{"formula": "Li2AlBS4", "sg": "I-4, #82", "case": "B-site Si, 1 out of 8", "xc": "HSEsol", "remark": "doubtful: the cell isn't fully relaxed", "calculated widest gap near the Fermi level [eV]": 3.526, "calculated gap between filled and empty levels [eV]": 0.210, "net spin moment of the cell [μB]": 1, "largest spin moment on one atom [μB]": 0.226}
{"formula": "NaCN4H3O", "sg": "Pmma", "xc": "HSEsol", "calculated widest gap near the Fermi level [eV]": 6.218, "calculated gap between filled and empty levels [eV]": 6.218}
{"formula": "CdZn3STe3", "sg": "Pmm2, #25", "case": "Te-site Se (next to 2 Cd and 2 Zn), 1 out of 12", "xc": "LC-ωPBE", "calculated widest gap near the Fermi level [eV]": 6.095, "calculated gap between filled and empty levels [eV]": 6.095}
{"formula": "CuAu-ordered copper aluminium disulphide", "case": "Cu-site Zn, 1 out of 16", "xc": "r2SCAN", "calculated widest gap near the Fermi level [eV]": 1.896, "calculated gap between filled and empty levels [eV]": 0.000, "experiment": "undoped CuAlS2 (chalcopyrite, I-42d): band gap = 3.49 eV"}
{"formula": "Pb2VO2F5", "sg": "P-1, #2", "case": "Pb-site Al (site 1 of 2), 1 out of 8", "xc": "r2SCAN", "remark": "doubtful", "calculated widest gap near the Fermi level [eV]": 2.045}
{"formula": "Al7P5As2", "sg": "R3m, #160", "case": "neutral interstitial O atom, 56-atom host supercell", "xc": "HSE06", "calculated widest gap near the Fermi level [eV]": 1.838, "calculated gap between filled and empty levels [eV]": 1.838}
{"formula": "trisilver arsenate", "sg": "P-1, #2", "case": "neutral O vacancy (site 3 of 4), 32-atom host supercell", "xc": "r2SCAN+D3(BJ)", "calculated widest gap near the Fermi level [eV]": 0.993, "calculated gap between filled and empty levels [eV]": 0.993, "experiment": "undoped Ag3AsO4 (P-43n): band gap = 1.55 eV (powder, diffuse reflectance)"}
{"formula": "gallium monosulfide", "sg": "R-3m, #166", "case": "S-site Ni, 1 out of 14", "xc": "MN12-SX", "calculated widest gap near the Fermi level [eV]": 1.878, "calculated gap between filled and empty levels [eV]": 1.878, "experiment": "GaS (3-layer polytype, R-3m): band gap = 2.55 eV (film, room-temperature photoluminescence)"}
{"formula": "pyrite-type SnO2", "sg": "Pa-3", "case": "Mo substituting for Sn, 12.5% Mo", "xc": "BEEF-vdW", "remark": "doubtful: the moment doesn't fit the electron count, so bands are partly filled on this k-mesh", "calculated widest gap near the Fermi level [eV]": 1.012, "calculated gap between filled and empty levels [eV]": 0.000, "experiment": "undoped SnO2 (tetragonal): band gap = 3.6 eV (bulk value)"}
{"formula": "Mg2Cd3ZnTe6", "sg": "Cm, #8", "case": "Mg-site Li (site 1 of 2), 25% Li-doped", "xc": "HSE06", "remark": "doubtful: the k-mesh, or the interpolation on it, may be too coarse", "calculated widest gap near the Fermi level [eV]": 2.026}
{"formula": "Mg2Zn2Se3Te", "sg": "Cm, #8", "xc": "HSE06", "calculated widest gap near the Fermi level [eV]": 2.437, "calculated gap between filled and empty levels [eV]": 2.437}
{"formula": "hexagonal magnesium boronitride", "xc": "AK13", "calculated widest gap near the Fermi level [eV]": 3.071, "calculated gap between filled and empty levels [eV]": 3.071}
{"formula": "Sn4Ge4SSe7", "sg": "Pm, #6", "case": "Se-site Te (site 5 of 5), 1 out of 14", "xc": "HSE06", "calculated widest gap near the Fermi level [eV]": 1.090, "calculated gap between filled and empty levels [eV]": 1.090}
{"formula": "GaAl7P7As", "sg": "Cm, #8", "case": "Al-site Si (site 5 of 7), 3.57% Si-doped", "xc": "HSE06", "calculated widest gap near the Fermi level [eV]": 2.101, "calculated gap between filled and empty levels [eV]": 0.000}
{"formula": "MgZn7S7Se", "sg": "P3m1, #156", "case": "neutral Zn vacancy (site 2 of 7), 48-atom host supercell", "xc": "HSE06", "remark": "doubtful: a hybrid seldom loses a moment, so this one has probably kept a false state from its start", "calculated widest gap near the Fermi level [eV]": 2.753, "calculated gap between filled and empty levels [eV]": 0.000, "net spin moment of the cell [μB]": 0.005, "largest spin moment on one atom [μB]": 0.002}
{"formula": "BeAl2Te4", "sg": "I-4, #82", "xc": "EV93", "calculated widest gap near the Fermi level [eV]": 2.051, "calculated gap between filled and empty levels [eV]": 2.051}
{"formula": "CdZn3O4", "sg": "P-43m", "case": "N substituting for O, 1 in 16", "xc": "HSE06", "calculated widest gap near the Fermi level [eV]": 1.549, "calculated gap between filled and empty levels [eV]": 1.549, "net spin moment of the cell [μB]": 1, "largest spin moment on one atom [μB]": 0.502, "experiment": "CdZn3O4 (alloy, P63mc): band gap = 2.46 eV (film, near-band-edge luminescence)"}
{"formula": "Tl2PbZrS4", "sg": "C2/c, #15", "xc": "DD-r2SCANH", "calculated widest gap near the Fermi level [eV]": 1.700, "calculated gap between filled and empty levels [eV]": 1.700}
{"formula": "trilithium tantalate", "sg": "P2/c, #13", "case": "O-site P (5-fold site), 1 out of 16", "xc": "HSE06", "remark": "doubtful: the moment doesn't fit the electron count, so bands are partly filled on this k-mesh", "calculated widest gap near the Fermi level [eV]": 2.152, "calculated gap between filled and empty levels [eV]": 0.000, "net spin moment of the cell [μB]": 0.500, "largest spin moment on one atom [μB]": 0.171, "experiment": "undoped Li3TaO4 (alloy, Fm-3m): band gap = 4.65 eV"}
{"formula": "2H beta-gallium monoselenide", "case": "Ga-site Pt, 1 out of 16", "xc": "HSE06+D3(BJ)", "remark": "doubtful: a missing or small moment may come from starting with too little spin, or none", "calculated widest gap near the Fermi level [eV]": 0.517, "calculated gap between filled and empty levels [eV]": 0.000, "net spin moment of the cell [μB]": 0.000, "largest spin moment on one atom [μB]": 0.000, "experiment": "undoped GaSe (P63/mmc): band gap = 2.0 eV"}
{"formula": "MgMnCr4Se8", "sg": "I-4m2, #119", "case": "Cr-site Cd, 1 out of 8", "xc": "r2SCAN", "calculated widest gap near the Fermi level [eV]": 0.437, "calculated gap between filled and empty levels [eV]": 0.000}
{"formula": "scheelite-type yttrium vanadate", "sg": "I4_1/a, #88", "case": "Y-site Sn, 1 out of 4", "xc": "HSE06", "calculated widest gap near the Fermi level [eV]": 2.970, "calculated gap between filled and empty levels [eV]": 0.000, "experiment": "undoped YVO4 (I41/amd): band gap = 3.8 eV"}
{"formula": "Y2ZnO4", "sg": "C2/m, #12", "case": "Zn-site Hg, 1 out of 4", "xc": "r2SCAN+D3(BJ)", "calculated widest gap near the Fermi level [eV]": 3.153, "calculated gap between filled and empty levels [eV]": 3.153}
{"formula": "ilmenite nickel titanium trioxide", "case": "Ti-site W, 1 out of 8", "xc": "HSE06", "remark": "not the ground state; doubtful", "calculated widest gap near the Fermi level [eV]": 2.701, "calculated gap between filled and empty levels [eV]": 0.845, "net spin moment of the cell [μB]": 14, "largest spin moment on one atom [μB]": 1.713}